First-principles data

Task: estimate the GGA-PBEsol result for the Ti_{Sc} defect in double perovskite Ba₂ScNbO₆ (site fraction 1/4).
Answer: calculated widest gap near the Fermi level 2.265 eV and calculated gap between filled and empty levels 0.000 eV

Q: What does HSE06@PBE give for cubic germanium(IV) nitride (I4̄3d)?
A: The calculated widest gap near the Fermi level is 2.999 eV and the calculated gap between filled and empty levels is 2.999 eV.

Q: What does WC give for the Se_{S} defect in cubic zirconium oxysulfide (P2₁3) (site fraction 1/8)?
A: The calculated widest gap near the Fermi level is 2.237 eV and the calculated gap between filled and empty levels is 2.237 eV.

Task: estimate the TPSS result for the Se_{N} defect in zinc-blende gallium(III) nitride (site fraction 1/16).
Answer: calculated widest gap near the Fermi level 1.211 eV and calculated gap between filled and empty levels 0.000 eV
When undoped GaN (zincblende, F-43m) is measured, the band gap is 3.28 eV (0 K).

Q: What does GGA-PBEsol give for the neutral V_{Se} defect (site 6 of 7) in monoclinic SnGa₄Se₇ (Pc) (calculated in a cell of 24 atoms)?
A: The calculated widest gap near the Fermi level is 0.382 eV and the calculated gap between filled and empty levels is 0.382 eV.
Measurements on undoped SnGa4Se7 (Pc) find a band gap of 2.55 eV.

Task: estimate the r²SCAN result for the Pb_{In} defect (5-fold site) in rhombohedral indium(III) oxide (R3m) (site fraction 1/14).
Answer: calculated widest gap near the Fermi level 0.667 eV and calculated gap between filled and empty levels 0.000 eV
In the lab, undoped In2O3 (cubic, Ia-3) shows a band gap of 2.8 eV.

Q: What does B3LYP give for Bi substituting for Sn in SnSiO4 (Cmmm) (under +1% of biaxial strain in the (001) plane ({001} on the underlying tetragonal axes), 1 in 4)?
A: The calculated widest gap near the Fermi level is 1.661 eV and the calculated gap between filled and empty levels is 0.000 eV.

Task: estimate the HSE06@PBE result for Al substituting for Ga (site 3 of 3) in InGa3O6 (R3) (1 in 12).
Answer: calculated widest gap near the Fermi level 3.897 eV and calculated gap between filled and empty levels 3.897 eV
In experiments on (In0.25Ga0.75)2O3 (alloy), the band gap is 4.55 eV (PLD film).

Task: estimate the GGA-PBE result for monoclinic Cd₂SeSO₈ (Pm).
Answer: calculated widest gap near the Fermi level 2.292 eV and calculated gap between filled and empty levels 2.292 eV

Q: What does r2SCAN+D4 give for a neutral Se-on-S antisite in Zn4SeS3 (P-43m) (32-atom cell)?
A: The calculated widest gap near the Fermi level is 2.424 eV and the calculated gap between filled and empty levels is 2.424 eV.

Q: What does GGA-PBEsol give for the Pb_{Sb} defect (site 3 of 4) in a sheet of ordered Sn₀.₅Ge₀.₅Sb₂Te₄ (doped with 12.5% lead)?
A: The calculated widest gap near the Fermi level is 0.293 eV and the calculated gap between filled and empty levels is 0.000 eV.

Q: What does GGA-PBE give for the Zn_{Ga} defect (site 1 of 2) in trigonal Ga₂AlP₃ (P3m1) (site fraction 1/8)?
A: The calculated widest gap near the Fermi level is 1.478 eV and the calculated gap between filled and empty levels is 0.000 eV.

Q: What does r²SCAN give for the neutral V_{Ba} defect in tetragonal BaMn₂Sb₂ (I4/mmm) (calculated in a cell of 25 atoms)?
A: The calculated widest gap near the Fermi level is 0.631 eV and the calculated gap between filled and empty levels is 0.000 eV.
When undoped BaMn2Sb2 (tetragonal ThCr2Si2-type, I4/mmm) is measured, the band gap is 0.41 eV (four-probe electrical resistivity).

Q: What does r²SCAN give for V substituting for W in MoWO6 (P4mm) (1 in 4)?
A: The calculated widest gap near the Fermi level is 0.528 eV and the calculated gap between filled and empty levels is 0.000 eV.

Task: estimate the mBJ result for the Ga_{Cd} defect in orthorhombic ordered Zn₀.₇₅Cd₀.₂₅Te₀.₅Se₀.₅ (Cmm2) (site fraction 1/4).
Answer: calculated widest gap near the Fermi level 1.553 eV and calculated gap between filled and empty levels 0.000 eV

Task: estimate the r²SCAN result for the Mg_{Y} defect in M-yttrium tantalate (site fraction 1/4).
Answer: calculated widest gap near the Fermi level 4.510 eV and calculated gap between filled and empty levels 0.000 eV
As measured, undoped YTaO4 (C2/c) has a band gap of 5.0 eV (transmittance).

Task: estimate the HSEsol result for trigonal InGa₂PAs₂ (P3m1).
Answer: calculated widest gap near the Fermi level 0.537 eV and calculated gap between filled and empty levels 0.537 eV

Task: estimate the r²SCAN result for the neutral V_{Ge} defect (site 1 of 2) in monoclinic ordered GeS₀.₅Te₀.₅ (Cm) (calculated in a cell of 36 atoms).
Answer: calculated widest gap near the Fermi level 0.676 eV and calculated gap between filled and empty levels 0.000 eV

Task: estimate the HSE result for the neutral V_{O} defect (next to 2 Ge) in hexagonal Cs₂TiGe₃O₉ (P6₃/m) (calculated in a cell of 30 atoms).
Answer: calculated widest gap near the Fermi level 3.576 eV and calculated gap between filled and empty levels 3.576 eV

Task: estimate the HSE result for 4H-cadmium(II) iodide (P6₃mc).
Answer: calculated widest gap near the Fermi level 3.135 eV and calculated gap between filled and empty levels 3.135 eV
Measurements on it find a band gap of 3.47 eV (an indirect gap, at an unstated temperature, from the absorption edge).

Task: estimate the WC result for orthorhombic SrPbTi₂O₆ (Pmm2).
Answer: calculated widest gap near the Fermi level 2.057 eV and calculated gap between filled and empty levels 2.057 eV
In the lab, Pb0.5Sr0.5TiO3 (alloy) shows an optical gap of 3.55 eV (film).

Q: What does HSE06@PBE give for cubic ordered Ge₂.₅Si₀.₅N₄ (F4̄3m)?
A: The calculated widest gap near the Fermi level is 3.027 eV and the calculated gap between filled and empty levels is 3.027 eV.

Q: What does r2SCAN0 give for spinel MgRh₂O₄?
A: The calculated widest gap near the Fermi level is 4.204 eV and the calculated gap between filled and empty levels is 4.204 eV.

Task: estimate the HSE result for the Cd_{In} defect in trigonal Ga₂InN₃ (P3̄m1) (site fraction 1/4).
Answer: calculated widest gap near the Fermi level 0.845 eV, calculated gap between filled and empty levels 0.000 eV, net spin moment of the cell 0.994 μB and largest spin moment on one atom 0.097 μB

Q: What does PBE+D3(BJ) give for the Ba_{Rb} defect in rhombohedral rubidium chloride (R3̄m) (6.25% Ba-doped, under +1% (111) epitaxial strain)?
A: The calculated widest gap near the Fermi level is 4.577 eV and the calculated gap between filled and empty levels is 0.000 eV.
As measured, undoped RbCl (NaCl type, Fm-3m) has a band gap of 8.2 eV.

Task: estimate the GGA-PBE result for the neutral Si_{Ge} defect (site 2 of 5) in monoclinic ordered Ge₀.₃₁₂₅Si₀.₆₈₇₅ (Pm) (calculated in a cell of 32 atoms).
Answer: calculated widest gap near the Fermi level 0.281 eV and calculated gap between filled and empty levels 0.281 eV

Task: estimate the GGA-PBE result for V substituting for W in WO3 (P-421m) (1 in 8).
Answer: calculated widest gap near the Fermi level 1.056 eV and calculated gap between filled and empty levels 0.000 eV
In the lab, undoped WO3 (phase not stated) shows a band gap of 2.8 eV (indirect, approximate).

Q: What does PBEsol+D3(BJ) give for gahnite (zinc aluminate)?
A: The calculated widest gap near the Fermi level is 4.145 eV and the calculated gap between filled and empty levels is 4.145 eV.

Q: What does r²SCAN give for the neutral C_{Si} defect in wurtzite silicon carbide (calculated in a cell of 36 atoms)?
A: The calculated widest gap near the Fermi level is 2.558 eV and the calculated gap between filled and empty levels is 2.558 eV.
In experiments on undoped SiC (2H, P63mc), the band gap is 3.2 eV.

Q: What does r²SCAN give for rhombohedral ordered LiTa₀.₅Nb₀.₅O₃ (R3)?
A: The calculated widest gap near the Fermi level is 4.030 eV and the calculated gap between filled and empty levels is 4.030 eV.

Task: estimate the r²SCAN result for Sc substituting for Al (site 1 of 2) in Al4TaNb3O16 (Immm) (1 in 4).
Answer: calculated widest gap near the Fermi level 2.199 eV and calculated gap between filled and empty levels 2.199 eV

Q: What does MS2 give for orthorhombic Al₃P₂As (Imm2)?
A: The calculated widest gap near the Fermi level is 1.840 eV and the calculated gap between filled and empty levels is 1.840 eV.